DFT results

With HSE, we obtain for monoclinic BaFe2Ga5 [C2/m, monoclinic] (remark: doubtful) a V/N of 20 Å3/atom.
With GGA-PBEsol, we obtain for the monoclinic ordered In0.5Ga0.5P(010) surface [Cm, monoclinic] (10.0 Å film) a γ_surf of 0.7 J/m^2.
With r²SCAN, we obtain for the (100) surface of NbMo4 [I4/m] (10.6 Å film) a density of states N(E) averaged over approximately EF ± 0.2 eV of 0.869 states/eV per atom.
With HSE, we obtain for In2Ga5GeP2Sb6 [P1] (close pair) (remark: doubtful: it includes the strain energy of another functional's geometry) an energy change ΔE on forming the pair from isolated defects of -0.310 eV.
Calculations on hexagonal TiMo2TaS8 [P-6m2, hexagonal] with r2SCAN+rVV10 yield a ΔHf of -1.2 eV/atom.
Calculations on an As atom occupying a Sb lattice site (AsSb) in tetradymite-type Sb2SeTe2 (12.5% As) with GW (G₀W₀@r2SCAN) yield a calculated largest spacing between adjacent energy levels near the Fermi level of 0.322 eV and a calculated electronic gap between occupied and empty levels of 0.322 eV. In experiments on undoped Sb2SeTe2 (R-3m), the band gap is 0.34 eV (296 K, optical transmission).
Calculations on tetragonal NaAg2PS4 [I-42m, tetragonal] with rVV10 yield a calculated largest spacing between adjacent energy levels near the Fermi level of 1.276 eV and a calculated electronic gap between occupied and empty levels of 1.276 eV.
Calculations on a Ni atom occupying a Si lattice site (NiSi) (site 3 of 3) in monoclinic ordered PdGe0.25Si0.75 [Pm, monoclinic] (1 in 12) with GGA-PBEsol (remark: doubtful: the average over energy may be far from the value at the Fermi level itself, and can even change the other way) yield a density of states N(E) averaged over approximately EF ± 0.4 eV of 0.282 states/eV per atom.
Calculations on monoclinic Nb3MoWAl [Cm, monoclinic] with r2SCAN-L (remark: doubtful: it includes the strain energy of another functional's geometry) yield a mixing enthalpy with respect to C2/m Mo4WAl and C2/m Nb4WAl of 1.325 meV/atom.
Calculations on Ti substituting for Sc (9-fold site) in Sc5Si2Sb [Fmmm] (1 in 20) with PBEsol+DMFT yield a largest local d moment surviving at long times in the paramagnet of 0.746 Bohr magnetons and a maximum short-time (τ = 0) d-shell moment of 1.785 Bohr magnetons.
With GGA-PBEsol, we obtain for trigonal U2PN2 [P-3m1, trigonal] a V/N of 16 Å3/atom.
Calculations on cubic Ga4PBi3 [P-43m, cubic] with r²SCAN yield a ν_VRH of 0.261, a polycrystalline longitudinal sound velocity of 3.597 km s⁻¹, a S-wave velocity of the polycrystalline material of 2.045 km s⁻¹ and a ΘD (elastic) of 221.2 K.